Ag₂CdSiS₄ in Pmn2₁, S-site Bi (site 1 of 3), sublattice concentration 1/16; r2SCAN; calculated widest band gap in the vicinity of the Fermi level 0.404 eV; calculated occupied-unoccupied gap 0.404 eV; vs expt.: undoped Ag2CdSiS4 (Pmn21): band gap = 2.56 eV (powder, diffuse reflectance)
Sc₃InAl₂N₆ in Pm; DD-RSH-CAM; calculated widest band gap in the vicinity of the Fermi level 2.722 eV; calculated occupied-unoccupied gap 2.722 eV
Mg₂SiO₄ in Cmc2₁, Mg-site Co (6-fold site), doped with 12.5% cobalt; PBE0; calculated widest band gap in the vicinity of the Fermi level 5.415 eV; calculated occupied-unoccupied gap 5.415 eV; M_tot per cell 3 μB; largest atomic spin magnetic moment 2.687 μB; vs expt.: undoped Mg2SiO4 (forsterite, Pnma): band gap = 8.4 eV (single crystal)
Ga8As7Sb in Pm; HSE06; calculated widest band gap in the vicinity of the Fermi level 0.911 eV; calculated occupied-unoccupied gap 0.911 eV
CsLiZrF6 in P312, neutral O interstitial, 27-atom cell; HSE06; calculated widest band gap in the vicinity of the Fermi level 6.113 eV; calculated occupied-unoccupied gap 6.113 eV
LiYS₂ in I4₁/amd, neutral antisite Li on the Y sublattice, periodic cell with 32 atoms; HISS; calculated widest band gap in the vicinity of the Fermi level 3.094 eV; calculated occupied-unoccupied gap 0.000 eV; M_tot per cell 2 μB; largest atomic spin magnetic moment 0.230 μB
ordered AlP₀.₅As₀.₅ in C222, As-site Sb (site 2 of 2), sublattice concentration 1/18; HSE06; calculated widest band gap in the vicinity of the Fermi level 2.058 eV; calculated occupied-unoccupied gap 2.058 eV
wolframite-type ScTaO₄, Ta-site Ga, sublattice concentration 1/4; r2SCAN+D3(BJ); calculated widest band gap in the vicinity of the Fermi level 3.592 eV; calculated occupied-unoccupied gap 0.484 eV
Mg₃Al₂Se₆ in R3, neutral antisite Al on the Mg sublattice, periodic cell with 33 atoms; HSE06; calculated widest band gap in the vicinity of the Fermi level 2.289 eV; calculated occupied-unoccupied gap 0.340 eV; M_tot per cell 1 μB; largest atomic spin magnetic moment 0.180 μB
GaAl₃P₂As₂ in Cmm2; DD-r2SCANH; calculated widest band gap in the vicinity of the Fermi level 2.158 eV; calculated occupied-unoccupied gap 2.158 eV
BaBOF3 in P21/c, Se substituting for F (site 2 of 3), 1 in 24; HSE06; calculated widest band gap in the vicinity of the Fermi level 3.991 eV; calculated occupied-unoccupied gap 1.526 eV; M_tot per cell 1 μB
RbLaTl₂I₆ in R3, Tl-site Cd (site 1 of 2), sublattice concentration 1/6; PBEsol+D3(BJ); calculated widest band gap in the vicinity of the Fermi level 1.405 eV; calculated occupied-unoccupied gap 0.094 eV
ilmenite NiTiO₃, Ni-site Pb, sublattice concentration 1/8; HSE06 (remark: not the ground state); calculated widest band gap in the vicinity of the Fermi level 2.908 eV; calculated occupied-unoccupied gap 2.908 eV; M_tot per cell 14 μB; largest atomic spin magnetic moment 1.750 μB
BaSr₂CrF₈ in P1̄, neutral Cu interstitial, periodic cell with 36 atoms; HISS; calculated widest band gap in the vicinity of the Fermi level 2.948 eV; calculated occupied-unoccupied gap 2.948 eV; M_tot per cell 11 μB; largest atomic spin magnetic moment 3.293 μB
orthorhombic AgCNS; AM05; calculated widest band gap in the vicinity of the Fermi level 2.275 eV; calculated occupied-unoccupied gap 2.275 eV; vs expt.: AgCNS (C2/c): band gap = 3.4 eV (powder, nanostructure, diffuse reflectance)
BeO in Pm3̄n; HSE06; calculated widest band gap in the vicinity of the Fermi level 7.092 eV; calculated occupied-unoccupied gap 7.092 eV; vs expt.: BeO (P63mc): band gap = 10.6 eV
Zn₂SiO₄ in I4̄2d; SCAN+rVV10; calculated widest band gap in the vicinity of the Fermi level 3.244 eV; calculated occupied-unoccupied gap 3.244 eV; vs expt.: Zn2SiO4 (willemite, R-3): band gap = 5.4 eV
GaAl₂As₃ in Pm, Al-site Zn (site 4 of 4), doped with 25% zinc; HSE06; calculated widest band gap in the vicinity of the Fermi level 1.646 eV; calculated occupied-unoccupied gap 0.000 eV
PbCd₄S₃Se₂ in C2/m, Se-site As, sublattice concentration 1/10; HSE06 (remark: doubtful: the k-points may have missed a band edge, or a crossing of bands); calculated widest band gap in the vicinity of the Fermi level 0.842 eV; calculated occupied-unoccupied gap 0.000 eV
GeS₂ in I4̄2d, Ge-site Pd, sublattice concentration 1/10; HSE06; calculated widest band gap in the vicinity of the Fermi level 1.421 eV; calculated occupied-unoccupied gap 0.938 eV; M_tot per cell 2 μB; largest atomic spin magnetic moment 0.525 μB; vs expt.: undoped GeS2 (amorphous): optical gap = 3.2 eV (298 K, approximate)
SnAl₄O₇ in Pmn2₁, O-site Se (site 4 of 4), sublattice concentration 1/28; HSE06; calculated widest band gap in the vicinity of the Fermi level 4.510 eV; calculated occupied-unoccupied gap 4.510 eV
Al₄ZrTiO₁₀ in Amm2; HSE06; calculated widest band gap in the vicinity of the Fermi level 5.003 eV; calculated occupied-unoccupied gap 5.003 eV
CsRb₂Au₃As₂ in R3̄m, neutral As vacancy, periodic cell with 32 atoms; HSE06 (remark: doubtful); calculated widest band gap in the vicinity of the Fermi level 1.475 eV; M_tot per cell 0.250 μB; largest atomic spin magnetic moment 0.007 μB
Ba₂AlNbO₆ in P4/mmm, neutral H interstitial, periodic cell with 30 atoms; HSE06; calculated widest band gap in the vicinity of the Fermi level 2.200 eV; calculated occupied-unoccupied gap 0.000 eV